DFT results

C4H8N3O4P (P1), at 4.5 GPa by DFT (LDA) (remark: doubtful) => hole mass (harmonic mean over directions) 3.199 m_e
Mn3Co2Ni7 (Pmmm, no. 47), at 12 GPa by DFT-r2SCAN => density of states within about 0.4 eV of the Fermi level 0.750 states/eV per atom, spin polarisation near the Fermi level -21.82 %, largest spin moment on one atom 3.371 μB
TiAl8 (I4/mmm, no. 139) by MS2 => density of states within about 0.2 eV of the Fermi level 0.530 states/eV per atom
carbon dioxide (R-3c, no. 167), at 0.5 GPa by HSE06+D3 => calculated smallest direct gap 8.525 eV, hole mass (harmonic mean over directions) 4.526 m_e
Pd3Sn (P6_3/mmc, no. 194) by revTPSS => volume 16 Å³/atom; vs lab value: Pd3Sn (Pm-3m): volume 15.71 Å³/atom (diffraction)
4H-germanium (P6_3/mmc, no. 194) by Tersoff (force field) => volume 23 Å³/atom; vs lab value: Ge (Fd-3m): volume 22.64 Å³/atom (298 K, diffraction)
Cr2Mn3Al (P4/mmm, no. 123), +1.5% biaxial strain in the (100) plane by MACE-MPA-0 (machine-learned potential) => energy relative to the unstrained cell 5.228 meV/atom, mean in-plane stress, positive in tension 4.629 GPa
PtNi2In (I-4m2, no. 119) by r2SCAN+rVV10 => density of states within about 0.2 eV of the Fermi level 1.262 states/eV per atom, mean Fermi velocity 2.390 10⁵ m/s
SrCrFeP2 (I-4m2, no. 119) by PET-OMat-S (machine-learned potential) => energy of formation -0.7 eV/atom
Tl2GeSe3 (P-1, no. 2), +1.5% biaxial strain in the (001) plane by PET-MAD-S 1.6 (machine-learned potential) => volume 31 Å³/atom
AlB2-type BaGa2 by WC => density of states within about 0.2 eV of the Fermi level 0.666 states/eV per atom, mean Fermi velocity 2.979 10⁵ m/s
NaAgTa2N4 (C2, no. 5), C2 order by evGW0@r2SCAN => calculated band gap 2.6 eV